formula, space group, system, theory, remark, volume [A^3/atom], measured
HfSiO4, F-43m, -1% biaxial strain in the (001) plane, DFT-PBE, -, 23.2, unstrained HfSiO4 (I41/amd): volume 10.73 Å³/atom (diffraction)
In4Al2P3As3, Pmm2, (001)-plane biaxial strain: -1%, DFT-PBE, -, 25.7, -
MoN, P63/mmc, -, DFT-PBE, -, 10.1, MoN (P63mc): volume 10.01 Å³/atom (diffraction)
Gd4B2C3, Pbam, -, PBE+U, -, 18.2, -
Ti2ZrMoS8, C2/m, -, GFN1-xTB (tight binding), -, 19.9, -
monoclinic TiO, -, -, DFT (LDA), -, 10.2, volume 10.80 Å³/atom (diffraction)
Se, C2/m, external pressure of 1.5 GPa, PET-OMat-S (machine-learned potential), doubtful: it relaxed to a cell whose proportions differ from the given one's by over 8%, 23.1, "Se (P21/c) at ambient pressure: volume 29.81 Å³/atom (299 K, diffraction)"
Ni2P, P-62m, -1.2% uniaxial strain parallel to [0001], DFT (r2SCAN), -, 10.8, unstrained Ni2P (P-62m): volume 11.17 Å³/atom (diffraction)
FeCo3PtNi3, P-4m2, -, DFT-PBEsol, -, 11.2, -
CdZn2O3, I-4m2, -0.75% biaxial strain in the (001) plane, DFT (LDA), -, 12.4, -
Y2InN3, P-3m1, external pressure of 10 GPa, PET-MAD-S 1.6+D3(BJ) (machine-learned potential), -, 13.0, -
trigonal Te, P3121, (0001)-plane biaxial strain: +2%, PBEsol+D3(BJ), -, 31.8, unstrained Te (P3221): volume 33.77 Å³/atom (diffraction)
SrIr2, Fd-3m, -1.2% uniaxial strain along [111], DFT-PBE, -, 19.3, -
PdAu2In3, R3m, (0001)-plane biaxial strain: +1%, DFT-PBE, -, 23.2, -
Sc3Ga2N5, R-3m, -, PET-OMat-S+D3(BJ) (machine-learned potential), -, 10.6, -
NiCu2Ru, P4/mmm, -, PET-OMat-S (machine-learned potential), -, 12.2, -
SiO2, P6222, (10-10)-plane biaxial strain: +0.8%, Tersoff (force field), -, 14.4, unstrained SiO2 (P6222): volume 13.23 Å³/atom (diffraction)
zinc-blende GaBi, -, -, rSCAN, -, 32.2, -
Al2PSb, R3m, external pressure of 8 GPa, MACE-MPA-0 (machine-learned potential), -, 22.5, -
KNaO, F-43m, -, WC, -, 18.1, -
FeB-type TiSi, Pnma, -1% uniaxial strain parallel to [010], PET-OMat-S (machine-learned potential), -, 14.9, -
wurtzite InN, P63mc, -, TPSS, -, 16.0, volume 15.39 Å³/atom (diffraction)
MgCdSn2O4, Pm, -, PBE+D3(BJ), -, 16.5, -
VHf7Si8, Pmmm, -, PET-OMAD-S (machine-learned potential), -, 16.7, -